Compound; Space group; Case; Method; Remark; Result; observed
Nb2O5; Pmmn; (010) surface, 6.4 Å film; GGA-PBEsol; -; specific surface energy 0.75 J/m2; -
W2Mo5; R-3m; -; EAM (force field); without LO-TO splitting; highest optical phonon frequency at Γ 255 1/cm; -
LuTlAsCl; R3m; -; PBE+D3(BJ); -; "unit cell dimension a 4.006 Å; unit-cell parameter c 24.21 Å; density ρ 7.253 g/cm³; average distance from each atom to its closest neighbor 2.822 Å; mean interlayer spacing ⟨d⟩ 8.069 Å"; -
galena (PbS); Fm-3m; (001) surface, 11.8 Å film; GGA-PBEsol; -; specific surface energy 0.22 J/m2; -
GaAlP2; P3m1; -; GGA-PBE; -; average volume per atom 20.9 Å3/atom; -
FeCoNi; Imm2; (010) surface, 7.0 Å thin film; MEAM (force field); -; specific surface energy 2.22 J/m2; -
NaScZn4N4; P2/m; (100) surface, 17.3 Å thin film; PBE0; -; CBM depth below vacuum 1.77 eV; -
Ga2Al2N3P; P3m1; neutral Li interstitial, 32-atom cell; GGA-PBEsol; -; max. displacement of host atoms 0.223 Å; -
Y2AlSi2; Immm; (100) surface, 10.2 Å thin film; GGA-PBEsol; doubtful: it includes the strain energy of another functional's geometry; specific surface energy 1.64 J/m2; -
tetragonal WO3; P4/ncc; (100) surface, 5.3 Å thin film; GGA-PBEsol; -; CBM depth below vacuum 5.87 eV; WO3 (P21/c): electron affinity = 6.4 eV
hexagonal LaCl3; -; (10-10) surface, 13.2 Å thin film; GGA-PBEsol; -; CBM depth below vacuum 3.95 eV; -
Sc4O3Se2S; C2; (100) surface, 8.8 Å film; r2SCAN+D3(BJ); doubtful: the cells may differ in a second way, such as a distortion that only some of them made, so their differences needn't come from the stated change; CBM depth below vacuum 4.36 eV; -
CoNi2S4; I41/amd; neutral vacancy on the S sublattice, supercell of 28 atoms; LDA; doubtful: the average over energy may be far from the value at the Fermi level itself, and can even change the other way; DOS within ~0.4 eV of EF 0.545 states/eV per atom; -
Y2O2Te; I4/mmm; (100) surface, 5.8 Å film; SevenNet-0 (machine-learned potential); -; specific surface energy 0.98 J/m2; -
tetragonal GeS2; I-42d; (110) surface, 9.8 Å film; GGA-PBEsol; -; "average distance from each atom to its closest neighbor 2.179 Å; extent of the slab's atomic coordinates along the surface normal 9.710 Å; shortest interatomic distance 2.036 Å"; -
Li2FeCoO4; R-3m; Mg dopant on a Li site, sublattice concentration 1/8; GGA-PBEsol; -; "unit cell dimension a 2.826 Å; unit-cell parameter c 28.13 Å; average nearest-neighbor distance at the 6-coordinate dopant site 2.038 Å; volume change per atom 2.432 %"; -
MoSeTe; Pmma; In dopant on a Mo site (next to 2 Se and 4 Te), sublattice concentration 1/8; optB88-vdW; doubtful; "net spin magnetic moment per cell 0.164 Bohr magnetons; maximum atom-resolved spin moment 0.042 Bohr magnetons"; -
ordered AlP0.4As0.6; R3m; -; GGA-PBE; -; conduction-band effective mass 0.34 m₀; -
BAs; P63/mmc; 2D sheet, 3-layer stack; r2SCAN+rVV10; -; computed Eg 0.33 eV; bulk BAs (zincblende, F-43m): band gap = 1.83 eV (single crystal, UV-Vis transmission)
CoV2Se4; C2/m; (010) surface, 8.3 Å film; GGA-PBEsol; -; "average distance from each atom to its closest neighbor 2.337 Å; extent of the slab's atomic coordinates along the surface normal 7.204 Å; shortest interatomic distance 2.236 Å"; -
Sr2AgO4; I4/mmm; (001) surface, 6.2 Å thin film; GGA-PBE; -; "average distance from each atom to its closest neighbor 2.235 Å; extent of the slab's atomic coordinates along the surface normal 4.133 Å; shortest interatomic distance 2.049 Å"; -
TaMoN2; Pmm2; -; PET-OMAD-S (machine-learned potential); -; incompressibility 330 GPa; -
Sc2AlN3; I4/mmm; (001) surface, 19.5 Å thin film; GGA-PBE; doubtful: the gap is so narrow that the bands may be crossed or inverted; computed minimum direct energy gap 0.070 eV; -
TlBiCl4; Cmmm; (010) surface, 5.1 Å thin film; GGA-PBEsol; -; ionization energy 6.56 eV; -